Simulation summary

When MgTi2TaO6 (R3) is calculated with BEEF-vdW (remark: doubtful: the average over energy may be far from the value at the Fermi level itself, and can even change the other way), the average DOS within approximately ±0.2 eV of the Fermi level is 0.479 states/eV per atom.

When HgN3 (P2_1/c) (at 0.5 GPa) is calculated with HSE06+D3, the first-shell Hg bond distance (max.) is 2.171 Å and the dilatation ΔV/V is -2.630 %.

We ran r²SCAN on Ni3Pb (Pm-3m) and found that its average DOS within approximately ±0.4 eV of the Fermi level is 0.841 states/eV per atom.

In experiments on Pu2O2S (P-3m1), the volume is 18.13 Å³/atom (diffraction). When Pu2O2S (P-3m1) is calculated with GGA-PBEsol, the volume is 16 Å³ per atom.

We ran GGA-PBEsol on scheelite SrWO4 (I41/a) (+3% uniaxial strain along [110]) and found that its calculated energy band gap is 4.3 eV.

We ran rev-vdW-DF2 on Nb2Te9 (C2/c) and found that its E_form is -0.3 eV per atom.

We ran r2SCAN+D3(BJ) on Cu2RhF6 (R-3) and found that its E_form is -1.6 eV per atom.

We ran PBEsol+D3(BJ) on GaAlSe2 (P-6m2) (-3% biaxial (0001) strain at constant perpendicular cell length) and found that its m_e* is 0.54 m_e.

We ran r²SCAN on Be2NiPdO6 (R3) and found that its calculated energy band gap is 1.4 eV.

We ran GAM on TiTaSi (I4/mmm) and found that its calculated energy band gap is 0.0 eV.

We ran GGA-PBEsol on LaRuPbSi (P2_1/m) (uniaxial [010] strain of -1%) and found that its average DOS within approximately ±0.2 eV of the Fermi level is 0.441 states/eV per atom, its strain energy E_s is 0.807 meV atom⁻¹ and its uniaxial stress σ (positive in tension) is -1.195 GPa.

When TaV2Rh3Ni6 (C2/m) is calculated with r²SCAN, the volume is 12 Å³ per atom.

When Zn6Hg2S6TeSe (Imm2) is calculated with GGA-PBEsol, the m_e* is 0.09 m_e.

We ran SevenNet-l3i5 (machine-learned potential) on Rh3PtCu3 (R3m) (remark: without LO-TO splitting) and found that its highest Γ-point phonon frequency is 255 1/cm.

We ran CHGNet 0.3.0+D3(BJ) (machine-learned potential) on tungsten bronze K2LaNb5O15 (-3.6% equibiaxial strain in (001)) and found that its volume is 13 Å³ per atom.

We ran AM05+SOC on Cs2NaMnH6 (P-3m1) and found that its maximum spin magnetic moment on a single atom is 2.113 Bohr magnetons and its largest orbital moment magnitude on any atom is 0.057 Bohr magnetons.

We ran HSE on CoRuCu10 (Pm) (remark: doubtful: it includes the strain energy of another functional's geometry) and found that its energy relative to the Cm ordering is -7.153 meV atom⁻¹.

We ran HISS on CoPt7 (Fm-3m) (+2% biaxial (001) strain at constant perpendicular cell length) and found that its spin polarisation in the vicinity of the Fermi level is -38.87 % and its maximum spin magnetic moment on a single atom is 2.581 Bohr magnetons.

When AgPbOBr (P4/nmm) is calculated with r²SCAN, the calculated energy band gap is 0.7 eV.

We ran OFR2 on Li8Ge (I4/mmm) and found that its E_form is -0.1 eV per atom.

When alpha-tetrathiafulvalene (C6H4S4) (at 2 GPa) is calculated with HSE06+D3(BJ), the calculated minimum direct band gap is 1.960 eV.

We ran PBEsol+SOC on ZnBi2 (P6/mmm) (remark: doubtful) and found that its Fermi velocity averaged over the Fermi surface is 7.606 10⁵ m/s.

When CoSn4 (P4/nbm) (+1% equibiaxial strain in (001)) is calculated with GGA-PBEsol, the lattice strain Δd/d_0 of the (001) planes is -0.405 %.

We ran r²SCAN on SrBeSi (Pnma) and found that its E_form is -0.3 eV per atom.